First-principles data

Crystal; Symmetry; System; Functional; Result; observed
LiAgS; Cmme; -; PET-OMat-S+D3(BJ) (machine-learned potential); volume 18.1 Å³/atom; -
Cd₄MgS₄Te; I4̄m2; -; PET-MAD-S 1.6 (machine-learned potential); "elastic constant C44 24.49 GPa; Poisson's ratio (Hill average) 0.361; longitudinal speed of sound in a polycrystal 4.087 km/s; transverse speed of sound in a polycrystal 1.905 km/s; elastic Debye temperature 214.1 K"; -
Sr₂Pb; Fm3̄m; -; r2SCAN; volume 43.7 Å³/atom; Sr2Pb (Pnma): volume = 38.47 Å³/atom (diffraction)
TaTiSi; P6̄2m; -; HISS; computed band gap 0.00 eV; -
GaSb₃As₄; P3̄m1; -; r2SCAN; energy of formation 0.13 eV/atom; -
Ba₂SrO₃; Cmcm; -; HSE06; computed smallest direct gap 4.067 eV; -
HfPb₂SiO₈; I4̄m2; keeping the HfSn₂SiO₈ lattice; r2SCAN; computed band gap 2.26 eV; -
W₂V₂CN₃; Pm; -; PBEsol; computed band gap 0.00 eV; -
MgAs₂O₆; C2/m; -; HISS+SOC; computed band gap 6.00 eV; -
Mg₂CdZnTe₄; P4̄m2; biaxial ε_∥ = +2%, (110) plane; HSE06; computed band gap 2.25 eV; -
In₃AlGa₂P₆; C2/m; -; PBEsol; bulk modulus 92 GPa; -
ScZrW4; F-43m; -0.75% biaxial strain in the (111) plane; r2SCAN; "density of states within about 0.2 eV of the Fermi level 0.654 states/eV per atom; energy relative to the unstrained cell 2.266 meV/atom; mean in-plane stress, positive in tension -2.720 GPa"; -
Ag₂HgGeSe₃Te; Cm; under 4 GPa; HSE06; computed band gap 0.58 eV; -
Pb4CdTe5; R-3m; -; PET-OMAD-S (machine-learned potential); lowest optical phonon at the zone centre (negative if imaginary) 31.24 cm⁻¹; -
HgSn₃Te₃Se; Amm2; -; PBEsol; bulk modulus 32 GPa; -
Sc₄Ag₄Al₃In; Imm2; -; r²SCAN+SOC; volume 19.3 Å³/atom; -